First-principles data

## GaAl2P3(11-20) surface (P3m1), 9.7 Å film
WC results
remark: doubtful: it includes the strain energy of another functional's geometry
surface energy: 1.0 J/m2

## In2GaN3 (P3m1), neutral nitrogen vacancy defect (site 1 of 6), 36-atom cell, from the pure elements
SevenNet-0 (machine-learned potential) results
formation energy: 1.0 eV

## Pb2CGe (R3m)
PBE results
theoretical band gap: 0.0 eV

## TiNbMn2Fe2 (Cmc2_1)
PET-OMat-S (machine-learned potential) results
volume: 13 Å³/atom

## Sn2GeSeTe2 (P3m1)
SCAN results
electron effective mass: 0.33 m_e

## Ag (metallic silver), (111) film, about 10 Å thick
PBE results
density of states within about 0.2 eV of the Fermi level: 0.299 states/eV per atom

## ordered In0.6Ga0.4P0.4As0.6 (Imm2)
PBEsol results
formation energy: -0.2 eV/atom

## VPt3 (Pm-3m)
PBEsol results
magnetic moment: 0.3 μB/atom
measured: saturation moment per atom 0.0253 μB (Cu3Au type, atomically ordered)

## HfZrCN(11-20) surface (R3m), 4.9 Å film
PBEsol results
work function: 3.4 eV

## MnAu2(110) surface (I4/mmm), 9.4 Å film
PBEsol results
mean distance to the nearest neighbour: 2.736 Å
distance between the film's outermost nuclei: 7.102 Å
shortest distance between two atoms: 2.730 Å

## Zn3Sb2P4 (P-43m)
r2SCAN results
bulk modulus: 59 GPa

## ordered Al0.25In0.5Ga0.25As0.75P0.25 (Cm)
HSE06 results
remark: doubtful: it includes the strain energy of another functional's geometry
energy of mixing from AlIn2GaAs4 and AlIn2GaP4 in the P-42m structure: 4.666 meV/atom

## TiVGeSi3 (C2)
PBE results
shortest distance between two atoms: 2.515 Å

## Sb2Se2Te (R3m), sheet, 2 layers
PBE+D3(BJ) results
remark: doubtful
electron affinity: 5.0 eV

## ordered Mg0.2Zn0.8O (R3m), neutral zinc vacancy defect (site 1 of 4), 30-atom cell
PBE results
mean outward shift of the defect site's first shell of neighbours: 0.241 Å
largest shift of a host atom: 0.261 Å

## wurtzite zinc monoxide(10-10) surface, 8.4 Å film
PBE results
ionization potential: 5.8 eV
measured: ionisation energy 7.82 eV ((10-10) face)

## Pb4SO3 (Pm)
r2SCAN results
hole mass (harmonic mean over directions): 1.531 m_e

## Cr2TiS4 (C2/m)
PBEsol results
density of states within about 0.2 eV of the Fermi level: 0.517 states/eV per atom
spin polarisation near the Fermi level: 27.20 %
largest spin moment on one atom: 2.410 μB

## Al2Ti(111) surface (Fm-3m), 14.2 Å film
MACE-MPA-0 (machine-learned potential) results
remark: doubtful: the cells may differ in a second way, such as a distortion that only some of them made, so their differences needn't come from the stated change
surface energy: 0.2 J/m2

## RuPt(11-20) surface (P-6m2), 5.5 Å film
LDA results
density of states within about 0.2 eV of the Fermi level: 1.746 states/eV per atom

## ordered Sn0.5Ge0.5Se0.5Te0.5(11-20) surface (R3m), 8.5 Å film
PBEsol results
ionization potential: 4.8 eV

## NbOI2 (niobium oxydiiodide) (P1), neutral oxygen vacancy defect, 32-atom cell
LDA results
remark: doubtful
net spin moment of the cell: 0.000 μB

## PdAu4 (C2/m)
PBEsol results
lattice constant a: 9.431 Å
lattice constant b: 2.906 Å
lattice constant c: 6.954 Å
density: 18.05 g/cm³
mean distance to the nearest neighbour: 2.820 Å
β of the conventional cell: 120.3 °

## InY2AlN4 (P3m1), (11-20) surface, 9.0 Å film
PBEsol results
theoretical band gap: 1.1 eV